DFT results

Formula  Symmetry  System  Theory  Remark  Result  experiment
AsPdRu  F-43m  -  HSE06  -  formation energy -0.36 eV per atom  -
NiCo2CuAl4  R-3m  -  r²SCAN  -  N(E) within ~0.2 eV of EF 0.453 states/eV per atom  -
CoCuPt4Ru2  P4/mmm  (001) biaxial strain, ε = -0.5%  r²SCAN  -  N(E) within ~0.2 eV of EF 0.900 states/eV per atom; degree of spin polarisation around EF -18.93 %; largest local spin magnetic moment μ_spin 2.267 μB  -
Fe4Ge4Hf2Ta  Immm  -  PBEsol  -  N(E) within ~0.4 eV of EF 0.894 states/eV per atom; degree of spin polarisation around EF -25.87 %; largest local spin magnetic moment μ_spin 1.069 μB  -
AgAuHf2  Pmma  -  PET-OMAD-S (machine-learned potential)  -  mean atomic volume 18.8 Å3/atom  -
As7GaIn6  R3  -  GAM  -  formation energy -0.14 eV per atom  -
MgNbO6Sr2  C2/m  -  r²SCAN  -  mean atomic volume 12.8 Å3/atom  -
MgO5V2  Cmcm  at a pressure of 9 GPa  HSE06  -  largest local spin magnetic moment μ_spin 1.020 μB  -
GdNbO4  I4_1/a  (001) biaxial strain, ε = +2.4%  v2-sregTM  -  net magnetization 1.17 μB per atom  -
C28Cl14O6  P21/c  -  HSE06+D3(BJ)  -  calculated minimum vertical band gap 1.391 eV  -
USSe  Pnma  +1.5% uniaxial strain along [100]  HSE06  doubtful  calculated band-gap energy 0.22 eV  -
La2MgO6Sn  R-3  -  HSE06  doubtful  directionally averaged hole effective mass (harmonic mean) 1.572 m_e  -
C8H6Te2  P2_1/c  -  r2SCAN+D3(BJ)  -  formation energy 0.18 eV per atom  -
Ag2Au3Pd4  Immm  -  r²SCAN  -  mean atomic volume 16.3 Å3/atom  -
AgCo4Ni3  C2/m  -  PBEsol+DMFT  -  largest long-lived d-shell local moment in the paramagnetic state 1.140 μB; largest instantaneous d-electron local moment 1.717 μB; quasiparticle mass enhancement 2.888  -
HfSe8Ti3  C2/m  at a pressure of 2 GPa  GFN1-xTB (tight binding)  doubtful: it relaxed to a cell whose proportions differ from the given one's by over 8%  mean atomic volume 19.9 Å3/atom  -
MgS4Ta2  Imm2  at a pressure of 4 GPa  SG4  -  mean atomic volume 17.2 Å3/atom  -
AgLiP2Sr2  Pmma  -  HSE06  -  calculated band-gap energy 1.10 eV  -
Li2S3SeTa2  P3m1  -  WC  -  calculated band-gap energy 0.65 eV  -
1T-Te2Ti  P-3m1  uniaxially strained by +0.5% along [11-20]  TASK  -  calculated band-gap energy 0.00 eV  unstrained Te2Ti (P-3m1): band gap = 0 eV (metallic, no gap)
GaAl2P3  P3m1  -0.8% uniaxial strain along [0001]  PBEsol  without LO-TO splitting  maximum zone-center phonon frequency (no LO-TO splitting) 446 cm-1  -
CoIrMnV  Pmmm  -  LDA  -  mean atomic volume 11.5 Å3/atom  -
Hf2InO6Rb  P4/mmm  -  PBEsol  doubtful  directionally averaged hole effective mass (harmonic mean) 1.748 m_e  -
C5Si2Ti2V  P3m1  -  r²SCAN  -  N(E) within ~0.2 eV of EF 0.366 states/eV per atom; degree of spin polarisation around EF 56.27 %; largest local spin magnetic moment μ_spin 0.497 μB  -
SbSc2Se  R-3m  -  r²SCAN  -  bulk elastic modulus 76 GPa  -
C6H8O4  P1  (010) biaxial strain, ε = +2.4%  HSE06+D3  -  mean atomic volume 8.9 Å3/atom  unstrained C6H8O4 (P1): volume = 9.21 Å³/atom (293 K, diffraction)
CoHf3Ni2Si3  P3m1  uniaxially strained by +3% along [0001]  SevenNet-0 (machine-learned potential)  -  strain energy 3.164 meV atom⁻¹; uniaxial stress σ (positive in tension) 2.071 GPa  -
S8Sn2TiV  P2/m  -  MS-PBEl  doubtful: the cells may be in different spin or electronic states, so their differences needn't come from the stated change  N(E) within ~0.4 eV of EF 0.223 states/eV per atom; degree of spin polarisation around EF 53.40 %  -
β-Ge3N4  P63/m  -  r²SCAN  -  electron band mass 0.25 m_e  -
HfPSc  P4/nmm  -  PET-OMAD-S (machine-learned potential)  -  second-order elastic constant C44 68.05 GPa; Poisson's ratio (Hill) 0.284; polycrystalline longitudinal sound velocity 4.993 km/s; polycrystalline transverse sound velocity 2.742 km/s; Debye temperature from elastic constants 346.1 K  -
AlCu3  Pm-3m  in the unit cell of Ni3Al  r²SCAN  -  bulk elastic modulus 236 GPa  -
GeAs4STe6  P-3m1  -  r2SCAN+rVV10  -  volumetric mass density 6.040 g cm⁻³; average nearest-neighbor distance 2.827 angstrom; lattice parameter a 4.016 angstrom; c-axis lattice parameter 23.03 angstrom; ⟨dNN⟩ (As site, 6-fold coordination) 2.845 angstrom  -